First-principles data

Calculations on the scandium sulfide Sc3S4 in I4/mmm with DFT-r2SCAN yield an E_form of -2.2 eV atom⁻¹.
With a learned potential, on slabs that it relaxed and DFT didn't, we obtain for In6Se7 in P21/m an area-weighted surface energy of the Wulff shape (MLIP-relaxed slabs, no DFT relaxation) of 0.41 J/m^2, a percentage area of the dominant form in the equilibrium habit, from slabs optimised with a machine-learned interatomic potential and not DFT of 24 %, a flatness of the equilibrium crystal shape from slabs relaxed with a machine-learning potential rather than DFT of 1.22, an elongation of the Wulff polyhedron based on surface slabs relaxed by a machine-learned force field instead of DFT of 1.095 and a sphericity Ψ of the Wulff construction from slabs optimized with a machine-learned interatomic potential and not with DFT of 0.91.
Calculations on a (21-30) slab of manganese iron germanide Mn2Fe3Ge in P63/mmc with DFT-r2SCAN yield a surface energy γ of 1.8 J/m^2.
With BEEF-vdW, we obtain for the vanadium gallium carbide V4GaC2 in P63/mmc (compare: mixture) a DFT formation energy E_form (BEEF-vdW) of -0.473 eV atom⁻¹, a σ(ΔEf) over the BEEF-vdW ensemble of 0.140 eV atom⁻¹, an ensemble error estimate for the energy with respect to the mixture of competing phases of 4 meV atom⁻¹ and an ensemble fraction with E < E(competing-phase mixture) of 33 %.
Calculations on a (10-10) slab of Nb2Ni3Ga intermetallic in P63/mmc with DFT-r2SCAN yield a workfunction of 4.7 eV.
With r2SCAN+rVV10, we obtain for Ba3SbAs in P21/c an E_form of -1.3 eV atom⁻¹.
Calculations on Sr2MgTeO6 in C2/m with DFT-HSE06 yield a calculated electronic band gap of 4.6 eV.
Calculations on a (010) slab of yttrium germanide YGe2 in Cmmm with RPBE (remark: on the first side of (010), next to Ge and Y) yield a dissociative adsorption barrier of gas-phase N2 (RPBE) of 2.16 eV, a RPBE energy of N2 fragments coadsorbed on neighboring sites of 0.51 eV and a RPBE transition-state energy for N2 dissociation of 2.159 eV.
Calculations on SrAu2In2 in Pnma with DFT-HSE06 yield a calculated electronic band gap of 0.0 eV.
With DFT-HSE06, we obtain for the cesium lutetium zinc sulfide CsLuZnS3 in Cmcm a calculated min. direct gap of 3.74 eV.
Calculations on TiRe3 intermetallic in P4/mmm with DFT-r2SCAN yield an average formation energy E_f for a vacancy set of 2.07 eV.
Calculations on the potassium copper selenide KCu2Se2 in I4/mmm with r2SCAN+rVV10 yield a shear modulus of elasticity of 17 GPa and a Young's modulus of elasticity of 46 GPa.
Calculations on the alpha-Ga (110) surface with r2SCAN+rVV10 yield a workfunction of 4.4 eV. Experimentally, Ga (Cmce) has a work function of 4.2 eV (metallic).
Calculations on Zn2Ge2AsP3 in C2 with a search for surface states (r2SCAN) yield a calculated extent of unoccupied surface states into the band gap of 0.72 eV, a calculated extent of occupied surface states into the band gap of 0.00 eV and a calculated energy range of the band gap covered by surface states of 0.72 eV.
With DFT-r2SCAN, we obtain for Zr2Ti3Ge5O15 in Pmm2 a calculated electronic band gap of 1.4 eV.
Calculations on the barium titanium tantalum oxide Ba7TiTa16O48 in P-31m with r2SCANh (remark: the magnetic order is undecided) yield a site magnetic moment (max.) of 1.63 μB and a volume magnetization μ0M of 0.02 T.
Calculations on the yttrium copper scandium oxide YCu18Sc17O36 in P-3m1 with r2SCANh yield an atomic volume of 13 Å3/atom.
With derived from a search for surface states (r2SCAN), we obtain for LaP3O9 in C2221 a fraction of the bulk semilocal band gap retained at the surface of 80 %.
Calculations on CsDyBeTe3 in Cmcm with DFT-HSE06 (remark: 4f levels left out) yield a calculated electronic band gap of 2.0 eV.
Calculations on La in Im-3m (no spin) with DFT-r2SCAN yield an atomic volume of 38 Å3/atom. As measured, La (Fm-3m) has a volume of 37.13 Å³/atom (diffraction).
Calculations on MnFeGa2 in Fm-3m (no spin) with DFT-r2SCAN yield a mass per unit volume of 8.75 g/cm3, a crystal binding energy relative to isolated atoms of 3.06 eV atom⁻¹ and a DOS at EF of 1.981 per eV per atom.
With DFT-r2SCAN, we obtain for the titanium niobium carbide TiNb3C4 in R-3m an E_form of -0.7 eV atom⁻¹.
Calculations on Sc2TiO5 in Cmcm (ion: Cu, by: interstitial, directions: 1) with a search for hops corrected in HSE06 (with a learned potential, which alone relaxed some or all structures) yield a copper interstitial migration energy along the most favorable pathway (HSE06) of 0.818 eV.
With r2SCAN+rVV10, we obtain for the chalcopyrite CdSiSb2 (114) surface a surface energy γ of 0.7 J/m^2.